{"compound": "NbW3CN3", "space_group": "Cm", "system": "+3% biaxial strain in the (001) plane", "method": "DFT (PBE)", "distance from Nb to its farthest first-shell neighbor [Å]": 2.273, "out-of-plane strain ε_⊥ for the (001) orientation [%]": -1.637}
{"compound": "ordered Cd0.5Hg0.5S", "space_group": "#160", "method": "RPBE", "V/N [Å³ per atom]": 27.7}
{"compound": "η-AuSn4", "space_group": "#68", "method": "SCAN", "V/N [Å³ per atom]": 25.2, "observed": "AuSn4 (Aea2): volume = 24.84 Å³/atom (diffraction)"}
{"compound": "Al1 Ga3 P3 Sb1", "space_group": "#38", "method": "DFT-LDA", "K_0 [GPa]": 76}
{"compound": "YP", "space_group": "Fm-3m", "method": "DFT (PBEsol)", "K_0 [GPa]": 92}
{"compound": "Au3 Ni3 Sn2", "space_group": "#166", "method": "r2SCAN+rVV10", "electronic density of states near the Fermi level (within about 0.2 eV) [states/eV per atom]": 0.425}
{"compound": "Al1 B5 P6", "space_group": "#189", "system": "pressure: 4 GPa", "method": "PBE+D3(BJ)", "a [Å]": 5.724, "cell length c [Å]": 6.265, "mass per unit volume [g/cm^3]": 2.493, "nearest-neighbor distance averaged over all atoms [Å]": 1.881, "smallest first-neighbour distance of aluminum [Å]": 2.160, "distance from Al to its farthest first-shell neighbor [Å]": 2.160}
{"compound": "Bi1 Li1 O6 Te1", "space_group": "#74", "method": "r2SCAN+D3(BJ)-ATM", "V/N [Å³ per atom]": 15.3}
{"compound": "Al2 Mg3 N4", "space_group": "#15", "system": "+1% equibiaxial strain in (100)", "method": "HSE06@PBE", "calculated lowest direct bandgap [eV]": 3.808}
{"compound": "orthorhombic CaCl2", "space_group": "Pnnm", "system": "-1% biaxial strain in the (100) plane", "method": "DFT (PBEsol)", "total energy per atom referenced to zero strain [meV/atom]": 1.030, "direction-averaged in-plane stress σ_ip (positive for tension) [GPa]": -0.356}
{"compound": "Au", "space_group": "Fm-3m", "method": "LAK", "K_0 [GPa]": 100, "observed": "bulk modulus = 173.2 GPa (fcc, 293 K)"}
{"compound": "zinc-blende ZnSe", "space_group": "F-43m", "method": "PBE+D3", "V/N [Å³ per atom]": 22.9, "observed": "volume = 22.55 Å³/atom (diffraction)"}
{"compound": "HfSi3C2Ge2", "space_group": "P3m1", "method": "DFT-LDA", "formation enthalpy [eV per atom]": 0.05}
{"compound": "delta′-NbN", "space_group": "P63/mmc", "system": "+1.6% biaxial strain in the (0001) plane", "method": "DFT (PBE)", "a [Å]": 3.030, "cell length c [Å]": 5.523, "mass per unit volume [g/cm^3]": 8.087, "nearest-neighbor distance averaged over all atoms [Å]": 2.229, "smallest first-neighbour distance of niobium [Å]": 2.229, "distance from Nb to its farthest first-shell neighbor [Å]": 2.229, "observed": "unstrained NbN (rock-salt (B1), Fm-3m): density = 8.48 g/cm³ (theoretical density from lattice constant); unstrained NbN (δ', anti-NiAs type, P63/mmc): a = 2.968, c = 5.535 Å (nominal formula, NbNx)"}
{"compound": "NiPSe3", "space_group": "R3", "system": "+1.5% biaxial strain in the (0001) plane, other dimensions held", "method": "rev-vdW-DF2", "total magnetic moment per atom [μ_B/atom]": 0.00}
{"compound": "S2 W1", "space_group": "#205", "system": "pressure: 0.5 GPa", "method": "rev-vdW-DF2", "V/N [Å³ per atom]": 17.0, "observed": "S2 W1 (R3m) at ambient pressure: volume = 17.74 Å³/atom (diffraction)"}
{"compound": "Al3 Ga2 N6 Y1", "space_group": "#156", "method": "DFT (PBE)", "mass per unit volume [g/cm^3]": 4.476, "nearest-neighbor distance averaged over all atoms [Å]": 1.951, "a [Å]": 3.252, "cell length c [Å]": 15.93, "average nearest-neighbor distance at the 4-coordinate Y site [Å]": 2.177}
{"compound": "Ba3 O9 Pb1 Ti2", "space_group": "#65", "method": "DFT (PBE)", "V/N [Å³ per atom]": 14.1}
{"compound": "14H-SiC", "space_group": "P3m1", "method": "PET-MAD-S 1.6 (machine-learned potential)", "formation enthalpy [eV per atom]": -0.34, "observed": "SiC (cubic, F-43m): formation enthalpy = -65 kJ/mol"}
{"compound": "Al1 Ga1 In2 O6", "space_group": "#146", "method": "r2SCAN meta-GGA", "average electron effective mass [mₑ]": 0.26}
{"compound": "Cd1 Te1", "system": "uniaxial [111] strain of +1.2%", "method": "bond-order (force field)", "total energy per atom referenced to zero strain [meV/atom]": 0.769, "stress along the uniaxial loading direction (positive for tension) [GPa]": 0.606}
{"compound": "Br9 Cs3 Gd2", "space_group": "#167", "method": "PBE+U", "largest local magnetic moment (spin contribution) [Bohr magnetons]": 6.860}
{"compound": "C", "space_group": "#227", "system": "+2% equibiaxial strain in (001)", "method": "DFT (PBEsol)", "V/N [Å³ per atom]": 5.8, "observed": "unstrained C (Fd-3m): volume = 5.67 Å³/atom (293 K, diffraction)"}
{"compound": "LiI", "space_group": "Fm-3m", "system": "-2% biaxial strain in the (001) plane", "method": "DFT (PBEsol)", "lowest zone-center optical phonon frequency (negative if imaginary) [cm^-1]": 128.6, "direction-averaged optical dielectric constant": 4.431, "orientationally averaged refractive index in the long-wavelength limit": 2.105, "birefringence (n_e − n_o)": 0.007, "observed": "unstrained LiI (Fm-3m): electronic permittivity = 3.8 (tabulated), refractive index = 1.955 (at 589 nm, 298 K)"}
{"compound": "Mo2 S4 Se2 W1", "space_group": "#8", "system": "uniaxial [010] strain of -1.5%", "method": "PET-OMat-S+D3(BJ) (machine-learned potential)", "V/N [Å³ per atom]": 18.1}
{"compound": "Co1 Ir3", "space_group": "#65", "system": "+0.75% equibiaxial strain in (001)", "method": "DFT (PBEsol)", "total magnetic moment per atom [μ_B/atom]": 0.00}
{"compound": "Bi1 Cu1 H4", "space_group": "#65", "system": "pressure: 8 GPa", "method": "rev-vdW-DF2", "density of states at the Fermi energy [states/eV per atom]": 0.204}
{"compound": "MgSiO3", "space_group": "C2/m", "system": "+1% biaxial strain in the (001) plane", "method": "MACE-MPA-0 (machine-learned potential)", "total energy per atom referenced to zero strain [meV/atom]": 1.288, "direction-averaged in-plane stress σ_ip (positive for tension) [GPa]": 2.070}
{"compound": "Ag2 Cl1", "space_group": "#164", "method": "DFT (PBE)", "Debye temperature derived from elastic moduli [K]": 165.1}
{"compound": "Al6 Ga1 N7", "space_group": "#160", "system": "-1.5% equibiaxial strain in (0001)", "method": "r2SCAN+D3(BJ)", "hole effective mass m_h* harmonically averaged over directions [mₑ]": 0.716}
{"compound": "diopside (CaMgSi2O6)", "space_group": "#15", "method": "r2SCAN meta-GGA", "calculated lowest direct bandgap [eV]": 5.933}
{"compound": "Ge2 Si2 Ta1 Ti1", "space_group": "#22", "method": "DFT-LDA", "electronic density of states near the Fermi level (within about 0.2 eV) [states/eV per atom]": 0.274}